First-principles data

1. Cs2KMoI6 (Fm-3m): DFT (PBEsol) cell volume per atom 44.0 Å^3/atom
2. NbTaWMo (Pmmm): r2SCAN meta-GGA cell volume per atom 16.7 Å^3/atom
3. TiNbGaC (P63mc): DFT (PBEsol) cell volume per atom 13.7 Å^3/atom
4. KAuTe (P63/mmc): HSE06 hybrid DFT cell volume per atom 31.7 Å^3/atom [expt.: volume = 30.36 Å³/atom (diffraction)]
5. Na₂TiWN₄ (I4̄): HSE06 hybrid DFT cell volume per atom 14.8 Å^3/atom
6. Zn₂HgAsI₃ (Pm), +1.6% biaxial strain in the (010) plane: HSE06 hybrid DFT cell volume per atom 36.6 Å^3/atom
7. Ta₂O₅ (Cmmm), +2% biaxial strain in the (001) plane: DFT-LDA cell volume per atom 14.0 Å^3/atom [expt.: unstrained Ta2O5 (Pmmm): volume = 12.73 Å³/atom (diffraction)]
8. HfSn₂Se₆ (R3̄): BEEF-vdW cell volume per atom 29.5 Å^3/atom
9. Pt2SeS (Fmmm), -2.25% uniaxial strain along [100]: DFT-LDA cell volume per atom 19.0 Å^3/atom
10. GaAl₂As₂Sb (Imm2): r2SCAN meta-GGA cell volume per atom 24.8 Å^3/atom
11. B3AlP3As (Amm2): GFN1-xTB (tight binding) cell volume per atom 14.6 Å^3/atom
12. BaLa2TiO6 (R3): DFT (PBEsol) cell volume per atom 15.7 Å^3/atom
13. 2H-AgAlO₂, +1.5% biaxial strain in the (11-20) plane: CHGNet 0.3.0 (machine-learned potential) cell volume per atom 11.6 Å^3/atom [expt.: unstrained AgAlO2 (P63/mmc): volume = 11.09 Å³/atom (diffraction)]
14. TaNb₂Mo₂Rh (I4mm), at 4 GPa: PET-OMAD-S (machine-learned potential) cell volume per atom 15.8 Å^3/atom
15. antiperovskite Y₃TlC: LAK cell volume per atom 24.5 Å^3/atom
16. Ti (Pm3̄n): SevenNet-l3i5 (machine-learned potential) cell volume per atom 17.6 Å^3/atom [expt.: Ti (P63/mmc): volume = 17.64 Å³/atom (diffraction)]
17. K₂TlTaSe₄ (I4̄2m), -3.6% biaxial strain in the (001) plane: r2SCAN meta-GGA cell volume per atom 30.2 Å^3/atom
18. GaAl₃N₃P (Amm2), at 15 GPa: BEEF-vdW cell volume per atom 12.0 Å^3/atom
19. TaV₂C₂ (R3̄m): r2SCAN-L cell volume per atom 11.2 Å^3/atom
20. HfZrAu2 (Pmmm): DFT (PBEsol) cell volume per atom 18.8 Å^3/atom
21. BaPb₃Sb₂O (I4mm): HSE06 hybrid DFT cell volume per atom 30.1 Å^3/atom
22. NaSnN (P63mc): PET-OMat-S+D3(BJ) (machine-learned potential) cell volume per atom 17.3 Å^3/atom [expt.: volume = 17.44 Å³/atom (220 K, diffraction)]
23. CdHg₃Te₄ (R3m), at 2 GPa: Stillinger-Weber (force field) cell volume per atom 32.3 Å^3/atom
24. CeRuAsO (P4/nmm): r2SCAN meta-GGA cell volume per atom 17.2 Å^3/atom
25. Zn4SSe3 (P3m1), -1% biaxial strain in the (0001) plane: PET-OMAD-S (machine-learned potential) cell volume per atom 21.3 Å^3/atom
26. Hg2Cd2Se3Te (P-4m2): Stillinger-Weber (force field) cell volume per atom 29.2 Å^3/atom
27. LuScSe₂ (R3m): r2SCAN+SOC cell volume per atom 21.4 Å^3/atom
28. YPd2Sn (Fm-3m), at 10 GPa: PET-OMAD-S (machine-learned potential) cell volume per atom 17.4 Å^3/atom [expt.: YPd2Sn (Fm-3m) at ambient pressure: volume = 18.81 Å³/atom (diffraction)]
29. BaAu₂O₄ (I4₁/a): PET-OMat-S (machine-learned potential) cell volume per atom 16.0 Å^3/atom [expt.: volume = 15.14 Å³/atom (diffraction)]
30. CrGaV2O8 (C2/m): r2SCAN meta-GGA cell volume per atom 11.5 Å^3/atom
31. MgCdCu₄O₆ (Pmm2): HSE06 hybrid DFT cell volume per atom 10.9 Å^3/atom
32. Hg₃PtSn₈ (Pm3̄m): r2SCAN+SOC cell volume per atom 27.2 Å^3/atom